{"formula": "beta-MoB2", "sg": "R-3m", "case": "In substituting for Mo, 12.5% In", "xc": "HSE", "density of states within about 0.4 eV of the Fermi level [states/eV per atom]": 0.168}
{"formula": "AlGaAsSb(100) surface", "sg": "Pmm2, No. 25", "case": "10.5 Å thick film", "xc": "GGA-PBEsol", "surface energy [J/m2]": 0.65}
{"formula": "Hg2Mg2SeTe3", "sg": "Pm, No. 6", "xc": "BLYP+D3", "mean electron effective mass [m_e]": 0.09}
{"formula": "Mg4PtPdGe2", "case": "(11-20) film, about 9 Å thick", "xc": "HSE", "calculated band gap [eV]": 0.00}
{"formula": "InGa2Al2Sb5", "sg": "Cm", "xc": "PET-OMAD-S (machine-learned potential)", "remark": "without LO-TO splitting", "highest zone-center phonon frequency [cm-1]": 310}
{"formula": "HfN", "sg": "P63/mmc", "case": "(10-10) surface, 8.1 Å film", "xc": "rev-vdW-DF2", "work function [eV]": 3.80, "experiment": "HfN (Fm-3m): work function = 3.7 eV"}
{"formula": "rhombohedral BiFeO3", "sg": "R3c", "case": "Sc substituting for Fe, 1 in 8", "xc": "GGA-PBEsol", "calculated widest gap near the Fermi level [eV]": 0.858, "calculated gap between filled and empty levels [eV]": 0.858}
{"formula": "Ni2Pt2CoMn(001) surface", "sg": "P2/m, No. 10", "case": "19.0 Å thick film", "xc": "HISS", "work function [eV]": 4.56}
{"formula": "Ir2RuSi2(10-11) surface", "sg": "P-3m1, No. 164", "case": "11.4 Å thick film", "xc": "vdW-DF-C09", "remark": "doubtful: it includes the strain energy of another functional's geometry", "surface energy [J/m2]": 2.62}
{"formula": "VW2GeSi5", "sg": "Fmm2", "case": "(010) surface, 6.8 Å film", "xc": "GGA-PBEsol", "density of states within about 0.2 eV of the Fermi level [states/eV per atom]": 0.691}
{"formula": "TaFeSr2O6", "sg": "Fm-3m, No. 225", "case": "P substitutional on O (P_O), 1/24 substitution", "xc": "r2SCANh", "remark": "not the ground state", "calculated widest gap near the Fermi level [eV]": 1.233, "calculated gap between filled and empty levels [eV]": 1.233, "net spin moment of the cell [μB]": 19, "largest spin moment on one atom [μB]": 4.139, "experiment": "TaFeSr2O6 (alloy, Pnma): band gap = 2.08 eV (nanostructure, diffuse reflectance)"}
{"formula": "Al2Fe3Si3", "sg": "P-1, No. 2", "case": "Se substitutional on Si (Se_Si) (11-fold site), 1/12 substitution", "xc": "r2SCAN+rVV10", "substitution energy [eV]": 2.27}